DFT results

Formula  Symmetry  Case  Functional  Remark  Result  lab value
Sr$_2$ScAuO$_6$  #225  -  r2SCAN+D3(BJ)  -  atomic volume 12.8 Å³/atom  -
Ti$_4$CN$_3$  #65  -  PBEsol  -  resistivity ρ at 300 K 14.3 uOhm cm  -
In$_2$Te  #12  -4.5% biaxial strain in the (001) plane, other dimensions held  SOGGA  -  electronic density of states near the Fermi level (within about 0.2 eV) 0.344 states/eV per atom; ΔE vs. the undeformed cell 35.51 meV/atom; average in-plane stress (tensile positive) -4.742 GPa  -
SrFeCoSi$_2$  #119  +1.5% biaxial strain in the (001) plane  MS-B86bl  -  atomic volume 17.1 Å³/atom  -
TaMn4Ru  F-43m  +1% biaxial strain in the (111) plane  HSE06  -  electronic density of states near the Fermi level (within about 0.2 eV) 0.476 states/eV per atom; ΔE vs. the undeformed cell 3.663 meV/atom; average in-plane stress (tensile positive) 4.919 GPa  -
V$_2$SSe$_2$Te  #156  -  r2SCAN+rVV10  -  frequency of the lowest Γ-point optical mode (negative values denote imaginary frequencies) 16.26 cm⁻¹  -
β-magnesium pyrovanadate  -  +1.6% uniaxial strain along [100]  PBEsol  -  ε$_s$ 12.7  unstrained Mg2V2O7 (P-1): static permittivity = 10.5 (polycrystal, microwave dielectric measurement)
LuScAl$_4$S$_8$  #12  -  PBEsol  -  Debye temperature from elastic wave velocities 344.9 K  -
L12 Pt3In  Pm-3m  +0.8% biaxial strain in the (111) plane  r2SCAN-L  -  atomic volume 16.7 Å³/atom  unstrained Pt3In (Pm-3m): volume = 15.86 Å³/atom (diffraction)
CaOsO$_4$  #88  -  HSE06  doubtful: two programs disagree under PBEsol  formation energy -1.65 eV atom⁻¹  -
Cd$_5$HgS$_5$Se  #156  -  vdW-DF3-opt1  doubtful: it includes the strain energy of another functional's geometry  formation energy -0.59 eV atom⁻¹  -
La2AgIn3  P3m1  -  PET-OMAD-S (machine-learned potential)  -  frequency of the lowest Γ-point optical mode (negative values denote imaginary frequencies) 75.68 cm⁻¹  -
TeSe2  C2  +1.6% uniaxial strain along [010]  HSE06+D3  without LO-TO splitting  highest-frequency Γ mode without LO–TO splitting 236 cm⁻¹  -
Ac$_4$SeS$_3$Br$_4$  #121  -  PBEsol  -  incompressibility 49 GPa  -
MgHg$_3$RhNi  #12  -  HSE06  -  frequency of the lowest Γ-point optical mode (negative values denote imaginary frequencies) 29.91 cm⁻¹  -
Mg$_2$Y$_3$Sc  #123  -  optB88-vdW  -  electronic density of states near the Fermi level (within about 0.2 eV) 1.543 states/eV per atom  -